When Sr2SnI6 (R-3m, no. 166) (pressure: 3 GPa) is calculated with HSE06+D3, the cell length a is 4.485 Å, the c-axis lattice parameter is 59.58 Å, the volumetric mass density is 5.065 g/cc, the mean NN distance is 3.173 Å, the shortest center-to-vertex distance in the I coordination polyhedron is 3.137 Å and the longest I–neighbour distance in the first coordination sphere is 3.192 Å. We ran r²SCAN on Y5Ge3 (P63/mcm, no. 193) and found that its cell length a is 8.494 Å, its c-axis lattice parameter is 6.437 Å, its volumetric mass density is 5.469 g/cc, its mean NN distance is 2.956 Å, its shortest center-to-vertex distance in the Ge coordination polyhedron is 2.919 Å and its longest Ge–neighbour distance in the first coordination sphere is 3.695 Å. As measured, it has a = 8.471, c = 6.35 Å (D8_8 (Mn5Si3 type), powder x-ray diffraction) and a density of 5.4 g/cm³ (hexagonal). When C6H8O4 (P1, no. 1) (+2.4% biaxial strain parallel to (010)) is calculated with HSE06+D3, the cell length a is 4.543 Å, the b lattice parameter is 4.498 Å, the c-axis lattice parameter is 8.312 Å, the volumetric mass density is 1.492 g/cc, the mean NN distance is 1.093 Å and the shortest center-to-vertex distance in the O coordination polyhedron is 0.974 Å. Experimentally, C6H8O4 (P1) has a = 4.558, b = 4.747, c = 8.15 Å (293 K, X-ray diffraction, on the paper's own axes). We ran HSE06 on MgAg2SnSe4 (I-42m, no. 121) (+1.5% biaxial strain parallel to (110)) and found that its cell length a is 5.948 Å, its c-axis lattice parameter is 12.68 Å, its volumetric mass density is 4.998 g/cc, its mean NN distance is 2.593 Å, its shortest center-to-vertex distance in the Se coordination polyhedron is 2.554 Å and its longest Se–neighbour distance in the first coordination sphere is 2.686 Å. We ran r²SCAN on LaTiNO2 (I212121, no. 24) (+3% biaxial strain parallel to (001)) and found that its cell length a is 5.784 Å, its b lattice parameter is 5.800 Å, its c-axis lattice parameter is 7.639 Å, its volumetric mass density is 6.033 g/cc, its mean NN distance is 2.117 Å and its shortest center-to-vertex distance in the N coordination polyhedron is 1.972 Å. We ran r2SCAN+rVV10 on FeGe4O4 (Ibam, no. 72) (remark: doubtful: two programs disagree under rev-vdW-DF2) and found that its cell length a is 6.623 Å and its b lattice parameter is 13.29 Å. We ran PBEsol on CoCu5 (Cmmm) (at 5 GPa) and found that its cell length a is 3.547 Å, its b lattice parameter is 10.48 Å, its c-axis lattice parameter is 3.509 Å, its volumetric mass density is 9.587 g/cc, its mean NN distance is 2.470 Å and its ⟨d⟩ from the Co site to its 12 NNs is 2.483 Å. When WO2 (I41/a, no. 88) is calculated with r²SCAN (remark: doubtful: two programs disagree under PBEsol), the cell length a is 13.88 Å. We ran r²SCAN on Cs2UO4 (I4/mmm, no. 139) (+1.5% biaxial strain parallel to (001)) and found that its cell length a is 4.469 Å, its c-axis lattice parameter is 14.81 Å, its volumetric mass density is 6.377 g/cc, its mean NN distance is 2.366 Å, its shortest center-to-vertex distance in the Cs coordination polyhedron is 3.181 Å and its longest Cs–neighbour distance in the first coordination sphere is 3.217 Å. In the lab, unstrained Cs2UO4 (I4/mmm) shows a = 4.392, c = 14.833 Å (ceramic, 298 K, spark plasma sintered sample, powder XRD) and a density of 6.59 g/cm³ (ceramic, 298 K, theoretical density from X-ray lattice parameters, spark plasma sintered sample, powder XRD). When Ru5RhPt2 (P3m1, no. 156) (+1.5% [11-20] uniaxial strain) is calculated with r²SCAN, the cell length a is 2.725 Å, the c-axis lattice parameter is 17.45 Å, the volumetric mass density is 14.64 g/cc, the mean NN distance is 2.633 Å, the shortest center-to-vertex distance in the Rh coordination polyhedron is 2.675 Å and the longest Rh–neighbour distance in the first coordination sphere is 2.764 Å. When NaAlSiO4 (I-4, no. 82) (I-4 configuration, 100% heteroatomic pairs) is calculated with HSE06, the cell length a is 5.005 Å, the c-axis lattice parameter is 7.521 Å, the volumetric mass density is 2.504 g/cc and the mean NN distance is 1.753 Å. When NaAlSiO4 (nepheline, hexagonal, P63) is measured, the density is 2.623 g/cm³ (298 K). When Mg2SnGeO6 (C2/m, no. 12) is calculated with HSE06, the cell length a is 9.563 Å, the b lattice parameter is 2.903 Å, the c-axis lattice parameter is 7.197 Å, the volumetric mass density is 5.599 g/cc, the mean NN distance is 1.974 Å and the conventional-cell β is 94.32 deg. We ran r²SCAN on Hf2Ti2N (Cmmm) and found that its cell length a is 6.988 Å, its b lattice parameter is 7.451 Å, its c-axis lattice parameter is 3.182 Å, its volumetric mass density is 9.355 g/cc and its mean NN distance is 2.143 Å. When Hf7AlC2N2 (Pmm2, no. 25) (pressure: 16 GPa) is calculated with r²SCAN, the cell length a is 3.197 Å, the b lattice parameter is 7.414 Å, the c-axis lattice parameter is 7.178 Å, the volumetric mass density is 12.97 g/cc, the mean NN distance is 2.128 Å and the shortest center-to-vertex distance in the Hf coordination polyhedron is 2.131 Å. We ran r²SCAN on In2Al5As4Sb3 (R3m, no. 160) and found that its cell length a is 4.246 Å, its c-axis lattice parameter is 73.05 Å, its volumetric mass density is 4.498 g/cc and its mean NN distance is 2.541 Å. We ran PBEsol on MnTi2S4 (C2/m, no. 12) (pressure: 2 GPa) and found that its cell length a is 12.59 Å, its b lattice parameter is 3.296 Å, its c-axis lattice parameter is 5.776 Å, its volumetric mass density is 4.343 g/cc, its mean NN distance is 2.344 Å and its ⟨d⟩ from the Mn site to its 6 NNs is 2.335 Å. When Mn3Fe2Ni2 (Imm2, no. 44) is calculated with PBEsol (remark: doubtful), the cell length a is 2.454 Å, the b lattice parameter is 3.481 Å, the c-axis lattice parameter is 17.29 Å, the volumetric mass density is 8.857 g/cc, the mean NN distance is 2.428 Å and the shortest center-to-vertex distance in the Ni coordination polyhedron is 2.419 Å. We ran r2SCAN+D3(BJ) on Ti2SnPtS8 (P2/m, no. 10) and found that its cell length a is 6.061 Å, its b lattice parameter is 3.507 Å, its c-axis lattice parameter is 11.40 Å, its volumetric mass density is 4.564 g/cc, its mean NN distance is 2.434 Å and its conventional-cell β is 91.13 deg. When PtTi (P213) is calculated with PBEsol, the cell length a is 5.010 Å, the volumetric mass density is 12.83 g/cc, the mean NN distance is 2.658 Å and the minimum Pt–neighbor distance d_min is 2.658 Å. We ran r²SCAN on Na6AsPS8 (Pm) (-2% uniaxial strain along [001]) and found that its cell length a is 6.775 Å, its b lattice parameter is 8.599 Å, its c-axis lattice parameter is 7.176 Å, its volumetric mass density is 1.987 g/cc, its mean NN distance is 2.330 Å and its shortest center-to-vertex distance in the P coordination polyhedron is 2.039 Å. When Sr4Li3AgTe4F4 (I-42m, no. 121) (-3% [110] uniaxial strain) is calculated with r²SCAN, the cell length a is 6.033 Å, the c-axis lattice parameter is 19.33 Å, the volumetric mass density is 5.032 g/cc, the mean NN distance is 2.624 Å, the shortest center-to-vertex distance in the Li coordination polyhedron is 2.738 Å and the longest Li–neighbour distance in the first coordination sphere is 3.017 Å. When C30H18 (C2/c, no. 15) (pressure: 2 GPa) is calculated with HSE06+D3, the cell length a is 21.44 Å, the b lattice parameter is 5.139 Å, the c-axis lattice parameter is 16.05 Å, the volumetric mass density is 1.430 g/cc, the mean NN distance is 1.145 Å and the shortest center-to-vertex distance in the H coordination polyhedron is 1.079 Å. In the lab, C30H18 (C2/c) shows a = 22.535, b = 5.356, c = 16.749 Å (173.15 K, X-ray diffraction, on the paper's own axes). When Sb2SeO6 (Ccce, no. 68) is calculated with HSE06, the cell length a is 5.576 Å, the b lattice parameter is 15.02 Å, the c-axis lattice parameter is 5.608 Å, the volumetric mass density is 5.918 g/cc and the mean NN distance is 1.901 Å. When Co2B (I4/mcm, no. 140) (pressure: 2.5 GPa) is calculated with r²SCAN, the cell length a is 4.907 Å, the c-axis lattice parameter is 4.244 Å, the volumetric mass density is 8.363 g/cc, the mean NN distance is 2.111 Å, the shortest center-to-vertex distance in the Co coordination polyhedron is 2.111 Å and the longest Co–neighbour distance in the first coordination sphere is 2.691 Å. In the lab, Co2B (CuAl2 type (C16), I4/mcm) at ambient pressure shows a = 5.01, c = 4.21 Å. In the lab, Co2B (tetragonal, I4/mcm) at ambient pressure shows a density of 8.05 g/cm³.